Benchmark for hexagonal Sb2Te (P-3m1)

Lattice constant a
- calculated, r2SCAN+rVV10: 4.312 Å
- calculated, LDA: 4.29 Å
- calculated, PBE+D3(BJ): 4.307 Å
- calculated, r2SCAN+D3(BJ): 4.308 Å
- experiment: 4.272 Å

Lattice constant c
- calculated, r2SCAN+D3(BJ): 17.77 Å
- calculated, r2SCAN+rVV10: 17.79 Å
- calculated, PBE+D3(BJ): 17.21 Å
- calculated, LDA: 17.08 Å
- experiment: 17.58 Å
- experiment: 17.633 Å
- experiment: 17.652 Å (trigonal)